We ran GGA-PBEsol on ordered AgBSTe$_{0.5}$Se$_{0.5}$ (C2) (remark: without LO-TO splitting) and found that its highest Γ-point phonon frequency is 670 1/cm.
We ran GGA-PBEsol on CoPt$_{3}$ (C2/m) (magnetic configuration: parallel) and found that its volume is 14.1 Å3/atom. Experiment gives CoPt3 (Pm-3m) a volume of 14.06 Å³/atom (diffraction).
When TiSeS$_{4}$ (P2/m) ((100) in-plane biaxial strain of -3.6%) is calculated with rev-vdW-DF2, the median optical transition energy is 2.122 eV, the strain energy E$_{s}$ is 28.39 meV atom⁻¹ and the average in-plane stress (tensile positive) is -6.455 GPa.
When ordered Si$_{0.5}$Sn$_{0.5}$ (Cm) ((001) in-plane biaxial strain of -1%) is calculated with PET-OMat-S (machine-learned potential), the volume is 30.0 Å3/atom.
When AgMnSe$_{2}$ (R3m) is calculated with SCAN, the total magnetic moment per atom is 1.00 μ_B/atom.
We ran GW (G0W0 from r2SCAN) on BaSrAg2Sb2 (P-3m1) and found that its calculated energy band gap is 0.54 eV.
When BaNiGa$_{2}$ (Cmcm) (shear strain of +2.25% between the [001] and [010] directions) is calculated with HSE, the near-Fermi-level density of states (DOS, window half-width ≈ 0.2 eV) is 0.431 states/eV per atom, the strain energy E$_{s}$ is 0.764 meV atom⁻¹ and the shearing stress is 0.484 GPa.
We ran r²SCAN on Sc$_{3}$RhCo$_{2}$ (I4/mmm) (pressurized to 4.5 GPa) and found that its volume change is -3.628 %.